DFT results

Compound & Symmetry & measured & Theory & Cell volume per atom [Å³/atom] \\
\hline
ZrP2O6 & R-3, #148 & - & DFT-r2SCAN & 15.3 \\
CsOH & R3m, #160 & - & DFT-r2SCAN & 21.2 \\
Na2Zn3As2Te & P63mc, #186 & - & DFT-r2SCAN & 23.0 \\
AlB2-type CaSi2 & - & CaSi2 (P-3m1): volume = 22.25 Å³/atom (diffraction) & DFT-r2SCAN & 20.4 \\